Computed values

crystal, space group, system, functional, remark, result, observed
gamma-germanium(IV) nitride, Fd-3m, -, PW91, -, atomic volume 10.4 Å³ per atom, -
ordered HfS1.8Se0.2, P3m1, -, MACE-MPA-0+D3(BJ) (machine-learned potential), -, modulus of rigidity (Hill average) 24.87 GPa; aggregate Young's modulus Y (VRH) 62.53 GPa; stiffness matrix element C11 149.4 GPa; stiffness matrix element C12 30.41 GPa; stiffness matrix element C13 10.55 GPa; stiffness matrix element C33 47.90 GPa, -
Li8HfO6, R-3, -, r²SCAN, doubtful: it includes the strain energy of another functional's geometry, formation energy -2.48 eV/atom, -
ordered Sn0.375Ge0.625, Pm, (001) in-plane biaxial strain of -0.5%, PET-OMAD-S (machine-learned potential), -, total energy per atom referenced to zero strain 0.395 meV atom⁻¹; ⟨σ_∥⟩ (tension positive) -0.478 GPa, -
FeCoNi2, R-3m, -, GGA-PBEsol, -, lattice constant a 2.455 angstrom; unit-cell edge length c 24.28 angstrom; crystallographic density D_x 9.124 g/cm^3; average nearest-neighbour interatomic distance 2.455 angstrom, -
ordered Sn0.2Ge0.8S0.2Te0.8, R3m, under uniaxial strain of +0.5% in the [11-20] direction, rev-vdW-DF2, -, atomic volume 27.2 Å³ per atom, -
Ga8Se5S3, P3m1, -, r²SCAN+D3(BJ)-ATM, -, directionally averaged hole effective mass (harmonic mean) 0.392 m_0, -
TiSi (titanium monosilicide), Cmmm, (100) in-plane biaxial strain of -2.4%, GGA-PBEsol, -, d_max from Si to its first coordination shell 2.745 angstrom; perpendicular strain ε_⊥ along the (100) normal 3.201 %, -
PdAuSn8, C222, at p = 8 GPa, GGA-PBE, -, atomic volume 23.0 Å³ per atom, -
Pb6C5Ge, P3m1, -, r²SCAN+rVV10, -, D(E) averaged from about 0.4 eV below to about 0.4 eV above E_F 0.175 states/eV per atom, -
ordered Ga0.5Al1.5O3, R3, -, GGA-PBE, -, lattice constant a 4.871 angstrom; unit-cell edge length c 13.24 angstrom; crystallographic density D_x 4.515 g/cm^3; average nearest-neighbour interatomic distance 1.887 angstrom; d_min(Ga–first shell) 1.928 angstrom; d_max from Ga to its first coordination shell 2.116 angstrom, -
NbP (niobium monophosphide), I4_1md, (001) in-plane biaxial strain of +2%, PET-MAD-S 1.6+D3(BJ) (machine-learned potential), -, atomic volume 16.0 Å³ per atom, -
Ruddlesden-Popper distrontium stannate, I4/mmm, (100) in-plane biaxial strain of +2%, GGA-PBEsol, -, conduction-band effective mass 0.34 m_0, -
MgSiP2 (magnesium silicon diphosphide), R-3m, -, GGA-PBEsol, -, atomic volume 16.6 Å³ per atom, MgSiP2 (I-42d): volume = 20.65 Å³/atom (diffraction)
Ni3Au2Cd3, Pmmm, "+1.6% biaxial strain in the (001) plane, other dimensions held", r²SCAN, -, total energy per atom referenced to zero strain 6.791 meV atom⁻¹; ⟨σ_∥⟩ (tension positive) 4.246 GPa, -
CuGeO2, Cmc2_1, -, rev-vdW-DF2, -, D(E) averaged from about 0.2 eV below to about 0.2 eV above E_F 0.306 states/eV per atom, -